| crystal | space group | system | functional | remark | result | lab value |
|---|---|---|---|---|---|---|
| In₂Sb₂TeSe₅ | - | atomically thin sheet | LDA | - | calculated band gap Eg 0.36 eV | - |
| marcasite-type CrSb₂ | - | Se-on-Sb substitution (SeSb), 1 of 16 replaced | PBE | not the ground state | substitutional energy -0.75 eV | - |
| HfSeTe | P3m1 | neutral Hf vacancy (VHf), relative to the pure elements, supercell of 27 atoms | rev-vdW-DF2 | - | formation energy E_f 4.55 eV | - |
| CuPt-ordered GaAlAs₂(112̄0) slab | - | slab thickness = 8.1 Å | HSE06 | - | EA 3.82 eV | - |
| orthorhombic InS(001) slab | Pnnm | slab thickness = 7.9 Å | HSE06@PBE | - | EA 4.00 eV | - |
| Be₃Y₂As₄ | P6̄m2 | - | MACE-MPA-0 (machine-learned potential) | - | bulk elastic modulus 61 GPa | - |
| Hf | P6/mmm | (0001) surface, 10.1 Å film | revPBE | - | calculated band gap Eg 0.00 eV | bulk Hf (P63/mmc): band gap = 0 eV (a metal, no gap) |
| InGaAl2O6 | R3 | neutral In-on-Ga antisite, 40-atom cell, from the pure elements | WC | doubtful: it includes the strain energy of another functional's geometry | formation energy E_f 1.08 eV | - |
| 4H-SnS₂ | - | atomically thin sheet, N = 3 layers | HSE06@PBE | - | calculated band gap Eg 2.12 eV | bulk SnS2 (4-layer polytype, P63mc): band gap = 2.22 eV (optical absorption) |
| Cd₈Se₃STe₄ | P3m1 | - | PBEsol | - | Cd₂SeTe–Cd₂STe mixing energy (P3m1 endmembers as reference) -0.159 meV/atom | - |
| Tl₃AsSe₃(112̄0) slab | R3m | slab thickness = 9.8 Å | PET-MAD-S 1.6 (machine-learned potential) | - | surface formation energy 0.24 J m⁻² | - |
| 6H-CdI₂ | P3m1 | Se-on-I substitution (SeI) (site 3 of 6), 16.7% Se substitution | PBE+D3(BJ) | - | unit-cell edge length a 4.200 Å; cell length c 19.64 Å; average nearest-neighbor distance at the 3-coordinate dopant site 2.737 Å; relative variation of the volume per atom -6.095 % | - |
| molybdenite (MoS₂) | P6₃/mmc | neutral Mo vacancy (VMo), +2% biaxial strain in the (0001) plane, 24-atom supercell | r2SCAN | doubtful | net μ_spin per cell 1.938 Bohr magnetons; maximum site-projected spin moment 0.242 Bohr magnetons | - |
| B20 PtAl(001) slab | - | slab thickness = 4.9 Å | MEAM (force field) | doubtful | surface formation energy 1.24 J m⁻² | - |
| Ti₂CN | R3̄m | - | r2SCAN | - | mean density of states in a window of roughly ±0.2 eV centred on EF 0.321 states/eV per atom; Fermi velocity averaged over the Fermi surface 6.222 10⁵ m/s | - |
| orthorhombic WP₂(010) slab | - | slab thickness = 16.6 Å | PBE | - | E_vac − EF 5.07 eV | - |